r²SCAN+rVV10 gives C4H6O6Zn [P21/c] a cell volume per atom of 8.7 Å3/atom. Experiment gives C4H6O6Zn (P21/c) a volume of 9.06 Å³/atom (298 K, diffraction).
r2SCAN meta-GGA gives Y2Ni4InGa3 [P-4m2] a cell volume per atom of 16.8 Å3/atom.
r2SCAN meta-GGA gives Y₂CoCdC [P4/mmm] a cell volume per atom of 19.0 Å3/atom.
r²SCAN+U predicts that Cs₃WF₆ [P4/mnc] has a cell volume per atom of 22.4 Å3/atom.
r2SCAN meta-GGA predicts that Y₃NbPd₁₂ [P4/mmm] has a cell volume per atom of 16.6 Å3/atom.
r2SCAN meta-GGA gives CaZrO3 [Pnma] a cell volume per atom of 12.0 Å3/atom. When it is measured, the volume is 12.87 Å³/atom (diffraction).
r2SCAN meta-GGA gives LaMg₈Pd₄ [I4/mmm] a cell volume per atom of 19.4 Å3/atom.
r2SCAN meta-GGA gives MoCrPd₆ [P4/mmm] a cell volume per atom of 14.9 Å3/atom.
r2SCAN meta-GGA predicts that Na₂CeBiS₄ [P2/m] has a cell volume per atom of 24.4 Å3/atom.
r2SCAN meta-GGA gives CaAlOsO₆ [P-31c] a cell volume per atom of 12.1 Å3/atom.
r²SCAN+rVV10 gives Sn3S2I2 [C2/m] a cell volume per atom of 31.5 Å3/atom.
r²SCAN+rVV10 predicts that Ce2H2BrCl3 [P3m1] has a cell volume per atom of 22.6 Å3/atom.
r²SCAN+rVV10 gives Sr2CdCl6 [P21/c] a cell volume per atom of 25.8 Å3/atom.
r2SCAN meta-GGA gives La₅ON₄ [Immm] a cell volume per atom of 18.3 Å3/atom.
r2SCAN meta-GGA predicts that LaZnIn2 [Cmcm] has a cell volume per atom of 24.8 Å3/atom.
r2SCAN meta-GGA gives ordered TiTa₀.₅Nb₀.₅ [F-43m] a cell volume per atom of 17.7 Å3/atom.